Simulation summary

r²SCAN run on cubic Ag7GeO4 (space group F-43m) finished: formation energy = -0.34 eV per atom
r2SCAN+U run on LiV2O4 (space group P2/m) finished: V/N = 10.4 Å³ per atom; vs measured: LiV2O4 (Fd-3m): volume = 10.00 Å³/atom (295 K, diffraction)
PBE0 run on orthorhombic LiFeF4 (space group Cmmm) finished: V/N = 11.1 Å³ per atom
r²SCAN run on rhombohedral BaCeO3 (barium cerate) (space group R-3) finished: G-modulus = 31 GPa, E-modulus = 84 GPa
r2SCAN+rVV10 run on monoclinic SrNi3O6 (space group C2/m) finished: V/N = 12.0 Å³ per atom
r2SCAN+rVV10 run on trigonal PbCu2S2 (space group P-3m1) finished: ρ_calc = 7.18 g/cm3, decomposition energy (negative if stable) = 53 meV per atom, cohesive energy = 3.85 eV per atom
r²SCAN run on hexagonal HfRuSi (space group P-62m) finished: formation energy = -0.98 eV per atom
HSE06+D3 run on ZnAl2Se4 (space group Fd-3m) finished: V/N = 20.4 Å³ per atom; vs measured: ZnAl2Se4 (I-4): volume = 23.58 Å³/atom (diffraction)
GGA-PBE run on cubic MgTiOsSi (space group F-43m) finished: ρ_calc = 8.31 g/cm3, decomposition energy (negative if stable) = 212 meV per atom, cohesive energy = 5.31 eV per atom
HSE run on orthorhombic K2S2O7 (potassium pyrosulfate) (space group Imm2) finished: V/N = 17.6 Å³ per atom; vs measured: K2S2O7 (C2/c): volume = 14.95 Å³/atom (diffraction)
GGA-PBE run on hexagonal Sr3(BO3)As (space group P6_3/mmc) finished: formation energy = -2.36 eV per atom
DD-r2SCANH with spin-orbit coupling run on monoclinic RbBi2F7 (space group C2) finished: calculated band gap = 7.96 eV
HSE run on LiAlF4 (space group P21/c) finished: calculated band gap = 10.14 eV
r2SCAN+U run on orthorhombic MnFeO4 (space group Cmmm) finished: V/N = 9.7 Å³ per atom
GGA-PBE run on trigonal TaBe2C2 (space group P-3m1), spin-unpolarized finished: ρ_calc = 8.60 g/cm3, cohesive energy = 6.59 eV per atom, DOS at the Fermi level = 0.20 per eV per atom
r2SCAN+U+rVV10 run on monoclinic MnRe2O8 (manganese(II) perrhenate) (space group C2/m) finished: calculated band gap = 2.82 eV